LDA predicts that InGaS2 (No. 31) has a computed E_g of 1.23 eV.

optB88-vdW predicts that InGa3O6 (No. 146) (remark: doubtful: it includes the strain energy of another functional's geometry) has an E_f of -1.90 eV per atom.

vdW-DF gives white tin (tin) a volume of 31.3 Å3/atom. In the lab, it shows a volume of 27.05 Å³/atom (diffraction).

GGA-PBEsol predicts that NaLiBi2O6 (R3) (on the lattice of NaLiNb2O6) has a mean nearest-neighbour distance of 2.029 angstrom and an average distance from the Bi site to its 6 nearest neighbors of 2.093 angstrom.

r²SCAN predicts that LaLuAl2O6 (I-42m) (+1% biaxial strain in the (001) plane) has an ε_⊥ (normal to the (001) plane) of -0.735 %.

GGA-PBEsol gives baddeleyite-type hafnia an ε_s of 17.5. Measurements on it find a static permittivity of 17 (monoclinic).

GGA-PBE gives LiNbSO (No. 25) (-1.6% axial strain in the [100] direction) a density of states within about 0.2 eV of the Fermi energy of 0.302 states/eV per atom, an average v_F of 2.788 10⁵ m/s, an energy difference ΔE with respect to the unstrained lattice of 1.729 meV per atom and an axial stress under uniaxial loading (tensile positive) of -2.144 GPa.

GGA-PBE gives Co2PdPtCu4 (P4mm) (-0.75% biaxial strain in the (001) plane) a computed E_g of 0.00 eV.

GGA-PBE gives hexagonal diamond silicon (No. 194) a θ_D from the mean sound velocity of 626.0 K. In experiments on Si (phase not stated), the Debye temperature is 647 K (elastic-limit (low-temperature) value, semiconducting phase).

PET-MAD-S 1.6 (machine-learned potential) predicts that HfZrGeSiO8 (No. 2) (remark: without LO-TO splitting) has a highest phonon wavenumber at q = 0 (without LO–TO splitting) of 847 cm⁻¹.

GGA-PBE predicts that WAs (No. 109) has a density of states within about 0.2 eV of the Fermi energy of 0.625 states/eV per atom and an average v_F of 4.117 10⁵ m/s.

PBE+U gives CdMnSiO5 (No. 15) a largest single-site spin moment (m_max) of 3.130 Bohr magnetons.

LDA predicts that Mg3Cd4HgSe8 (No. 6) ((010) plane strained biaxially by +2%) has a hole effective mass m_h* harmonically averaged over directions of 0.224 m_e, an energy difference ΔE with respect to the unstrained lattice of 4.584 meV per atom and a half-trace of the in-plane stress tensor (compression negative) of 1.494 GPa.

MACE-MPA-0 (machine-learned potential) predicts that Sr2VSnS6 (P-3m1) (remark: without LO-TO splitting) has a highest phonon wavenumber at q = 0 (without LO–TO splitting) of 344 cm⁻¹.

GGA-PBE gives Nb3W3C5 (No. 8) a lattice parameter along the a axis of 5.410 angstrom, a unit-cell parameter b of 9.432 angstrom, a cell parameter along the c axis of 5.387 angstrom, a ρ_calc of 11.45 g/cc, a mean nearest-neighbour distance of 2.120 angstrom and a lattice angle β of the conventional cell of 110.0 deg.

r²SCAN gives CoNiGeSi (No. 6) (-2.4% axial strain in the [100] direction) a computed E_g of 0.00 eV.

GGA-PBE gives cesium lead chloride (CsPbCl3) (No. 38) a volume of 36.7 Å3/atom. As measured, CsPbCl3 (Pm-3m) has a volume of 35.22 Å³/atom (diffraction).

GGA-PBEsol gives TiTaW2 (No. 123) a stiffness matrix element C13 of 193.6 GPa, a stiffness matrix element C33 of 320.4 GPa, a stiffness matrix element C44 of 67.07 GPa, a ħω_p (directional average) of 8.031 eV, a free-carrier plasma energy in the ab plane of 7.941 eV and a Drude plasma energy ħω_p along the c axis of 8.210 eV.

r²SCAN predicts that tetragonal titanium hydride ((001) plane strained biaxially by +0.8%) has a volume of 7.2 Å3/atom. In experiments on unstrained TiH2 (I4/mmm), the volume is 7.25 Å³/atom (diffraction).

HSE06@PBE gives CuPt-ordered GaAlAs2 (No. 160) a computed E_g of 1.61 eV.

r²SCAN predicts that InGa4P4Sb (No. 160) (-0.5% axial strain in the [0001] direction) has an energy difference ΔE with respect to the unstrained lattice of 0.271 meV per atom and an axial stress under uniaxial loading (tensile positive) of -0.718 GPa.

rev-vdW-DF2 predicts that nickel tungstate (NiWO4) (No. 65) (alternating spin-up and spin-down (010) planes) has a ρ_calc of 8.028 g/cc and a mean nearest-neighbour distance of 1.936 angstrom.

r²SCAN gives cubic CaTiO3 (Pm-3m) a compression modulus of 192 GPa. In the lab, CaTiO3 (Pnma) shows a bulk modulus of 167.1 GPa (polycrystal, pulse-echo ultrasonics).

PET-OMat-S (machine-learned potential) gives VNb5N6 (No. 187) a volume of 10.6 Å3/atom.

GGA-PBE gives Sn3Si5 (No. 160) (remark: doubtful) a density of states within about 0.2 eV of the Fermi energy of 0.024 states/eV per atom.

PET-OMat-S (machine-learned potential) predicts that Hf4CN2 (Cmme) has an E_f of -1.36 eV per atom.

GGA-PBEsol predicts that LuF3 (P-3m1) (remark: doubtful) has a lattice parameter along the a axis of 3.808 angstrom, a cell parameter along the c axis of 4.204 angstrom, a mean nearest-neighbour distance of 2.174 angstrom, a shortest Lu–neighbor distance in the first coordination shell of 2.102 angstrom and a first-shell Lu bond distance (max.) of 2.246 angstrom.

r²SCAN gives Cu3Sn (No. 187) a density of states within about 0.2 eV of the Fermi energy of 0.364 states/eV per atom.

GGA-PBE predicts that FeZnSSe (No. 8) ((001) in-plane biaxial strain of +2.4%, no out-of-plane cell relaxation) has a largest single-site spin moment (m_max) of 3.192 Bohr magnetons, an energy difference ΔE with respect to the unstrained lattice of 9.888 meV per atom and a half-trace of the in-plane stress tensor (compression negative) of 3.109 GPa.

PET-OMat-S (machine-learned potential) gives alpha-gallium(III) oxide (No. 167) a volume of 10.1 Å3/atom. Experimentally, Ga2O3 (C2/m) has a volume of 10.44 Å³/atom (273 K, diffraction).

r²SCAN gives CuZr (No. 8) ((001) plane strained biaxially by +1%) a volume of 17.5 Å3/atom.

GGA-PBE gives Ta2NbCo9 (No. 123) (P = 5 GPa) a lattice parameter along the a axis of 3.608 angstrom, a cell parameter along the c axis of 10.82 angstrom, a ρ_calc of 11.61 g/cc, a mean nearest-neighbour distance of 2.550 angstrom, a shortest Nb–neighbor distance in the first coordination shell of 2.549 angstrom and a first-shell Nb bond distance (max.) of 2.551 angstrom.